DFT results

We ran MACE-MPA-0 (machine-learned potential) on zinc-blende strontium oxide and found that its average volume per atom is 22.7 A^3/atom. When SrO (Fm-3m) is measured, the volume is 17.19 Å³/atom (298 K, diffraction).
We ran CHGNet 0.3.0 (machine-learned potential) on MoRu2Ir2Al4 [P3m1] and found that its average volume per atom is 17.4 A^3/atom.
When InGaO3 [R3c] (+1.6% uniaxial strain along [11-20]) is calculated with SevenNet-l3i5 (machine-learned potential), the average volume per atom is 11.6 A^3/atom. As measured, unstrained InGaO3 (P63/mmc) has a volume of 11.42 Å³/atom (diffraction).
We ran PBE on cubic BaTiO3 [Pm-3m] (-1% uniaxial strain along [111]) and found that its average volume per atom is 13.0 A^3/atom. In experiments on unstrained BaTiO3 (Pm-3m), the volume is 13.14 Å³/atom (298 K, diffraction).
We ran PET-OMat-S+D3(BJ) (machine-learned potential) on H3InO3 [P2_1/c, monoclinic] and found that its average volume per atom is 9.5 A^3/atom.
We ran LDA on dicobalt silicide [P6_3/mmc, hexagonal] and found that its average volume per atom is 10.1 A^3/atom. Experimentally, Co2Si (Pnma) has a volume of 10.89 Å³/atom (diffraction).
We ran PBE on YSbSe3 [Immm] and found that its average volume per atom is 27.5 A^3/atom.
When In2GaPAs2 [Immm, orthorhombic] (under 1 GPa) is calculated with PBEsol, the average volume per atom is 20.4 A^3/atom.